| Formula | Space group | System | Theory | Volume [A^3/atom] | experiment |
|---|---|---|---|---|---|
| Ta₃Co₂₀B₆ | Fm3̄m, no. 225 | - | GGA-PBE | 10 | - |
| monoclinic Ga₂O₃ | - | +1% axial strain in the [010] direction | SevenNet-0+D3(BJ) (machine-learned potential) | 11 | unstrained Ga2O3 (C2/m): volume = 10.44 Å³/atom (273 K, diffraction) |
| Ge₂InSb₃Te₄Se₄ | Cm, no. 8 | - | GGA-PBEsol | 28 | - |
| Au2Si | Fd-3m | - | GGA-PBE | 19 | - |
| ZnSiN₂ | P6̄m2, no. 187 | - | DFT-LDA | 11 | - |
| Cu2O | Pn-3m | - | GGA-PBEsol | 13 | volume = 12.97 Å³/atom (diffraction) |
| Sc2InHf2N5 | R-3m | -2% uniaxial strain along [11-20] | GGA-PBE | 13 | - |
| ordered PtGe₀.₅Si₀.₅ | P4/mmm, no. 123 | - | GGA-PBE | 15 | - |